Calculated properties

formula; symmetry; system; observed; method; remark; result
C4H5IN2O; P-1; -; -; GLLB-SC; -; orientationally averaged effective hole mass (harmonic average) 3.581 mₑ
Ni2Cu; P2/m; -; -; DFT-r2SCAN; -; magnetic moment 0.37 μB per atom
Ti2PtAl3; P63/mmc; +2% biaxial strain parallel to (0001); -; DFT-PBEsol; -; V/N 15.8 Å³/atom
Ta4VCo5; P4/mmm; -; -; DFT-PBEsol; -; E_f -0.15 eV per atom
VS2; Pa-3; spin-parallel state; -; TASK; -; largest atomic spin magnetic moment 2.475 μB
VMnIrRh; Pmmm; -; -; DFT-r2SCAN; doubtful; V/N 13.6 Å³/atom
TiCu6Al; Pmm2; -; -; vdW-DF-C09; -; E_f -0.13 eV per atom
Cu2CdHfSe4; Fmm2; -; -; DFT-r2SCAN; -; theoretical energy band gap 1.20 eV
ordered GeS1.5Se0.5; Pm; -; -; r²SCAN+D3(BJ); -; average nearest-neighbor distance at the 6-coordinate Ge site 2.440 Å
Ti2Cu3Ag3; Pmm2; +2.4% biaxial strain parallel to (001); -; OFR2; -; electronic DOS in a window of about ±0.2 eV centered on the Fermi energy 0.709 states/eV per atom
GaAl4As5; I-4m2; -; -; DFT-HSE06; -; "a-axis length 4.016 Å; unit-cell edge length c 28.35 Å; calculated density 4.011 g cm⁻³; mean nearest-neighbour distance 2.457 Å"
Ni2SSe2; R-3m; -; -; DFT (LDA); -; electronic DOS in a window of about ±0.2 eV centered on the Fermi energy 0.639 states/eV per atom
V2Se3; R-3; -; -; PET-OMat-S (machine-learned potential); -; lowest zone-centre optic mode frequency (negative when imaginary) -104.3 cm-1
Co2P; I4/mmm; -; Co2P (Pnma): volume = 10.92 Å³/atom (diffraction); DFT-HSE06; -; V/N 10.9 Å³/atom
Na2ScBiSe2S2; P2/m; -; -; DFT-HSE06; -; "theoretical Eg^dir 2.704 eV; median of the energy distribution of optical transitions 5.290 eV"
C6H4BrNO; P21; -; -; r²SCAN+D3(BJ); -; bulk modulus B 9 GPa
ordered Ba0.5Sr0.5ZrO3; Imm2; uniaxial strain ε = -1% along [100]; -; DFT-r2SCAN; -; "strain energy 1.143 meV per atom; uniaxial stress σ (positive in tension) -2.350 GPa"
NbWCu2Rh2; Imm2; -; -; DFT-PBEsol; without LO-TO splitting; highest-frequency Γ mode without LO–TO splitting 395 cm-1
Ba2YNbO6; Fm-3m; +2.4% biaxial strain in the (001) plane; unstrained Ba2YNbO6 (Fm-3m): band gap = 3.8 eV (powder, diffuse reflectance); HSE06@PBE; -; theoretical energy band gap 4.71 eV
SiSe2; P-3m1; ε = -3% along [11-20], all other strain components zero; unstrained SiSe2 (phase not stated): band gap = 2.4 eV; SCAN0; -; theoretical energy band gap 1.74 eV
Mn2CrGeS6; R3; -; -; DFT-HSE06; doubtful: it includes the strain energy of another functional's geometry; E_f -0.64 eV per atom
beta-V2O5; P21/m; +1% biaxial strain in the (001) plane; unstrained V2O5 (Pmmn): volume = 12.80 Å³/atom (292 K, diffraction); rev-vdW-DF2; -; V/N 11.6 Å³/atom
BI3; P63/m; under 8 GPa pressure; -; rev-vdW-DF2; -; bulk modulus B 48 GPa
FeRh2Ga3; P4/mmm; in the unit cell of FeRh2Al3; -; PET-OMat-S (machine-learned potential); -; bulk modulus B 209 GPa
ordered ZrSe1.2Te0.8; P-3m1; -; -; DFT-HSE06; -; electronic DOS in a window of about ±0.4 eV centered on the Fermi energy 0.178 states/eV per atom
Ag2SiTe3; Cc; -; -; DFT-r2SCAN; -; V/N 30.3 Å³/atom
Cr3Pd; Pm-3n; -; -; HISS; -; theoretical energy band gap 0.00 eV
WRu8; I4/mmm; -; -; GFN1-xTB (tight binding); -; V/N 14.4 Å³/atom
VNbFe4; F-43m; -; -; LDA (VWN); doubtful; magnetic moment 0.66 μB per atom
Y4CGe2; I4/mmm; -; -; DFT-r2SCAN; -; electronic DOS in a window of about ±0.2 eV centered on the Fermi energy 0.095 states/eV per atom
AgSb2F12; P-1; -0.8% biaxial strain parallel to (001); unstrained AgSb2F12 (P-1): volume = 14.65 Å³/atom (diffraction); rVV10; -; V/N 14.3 Å³/atom
Na4AgI5; R-3m; -; -; SevenNet-0 (machine-learned potential); without LO-TO splitting; highest-frequency Γ mode without LO–TO splitting 155 cm-1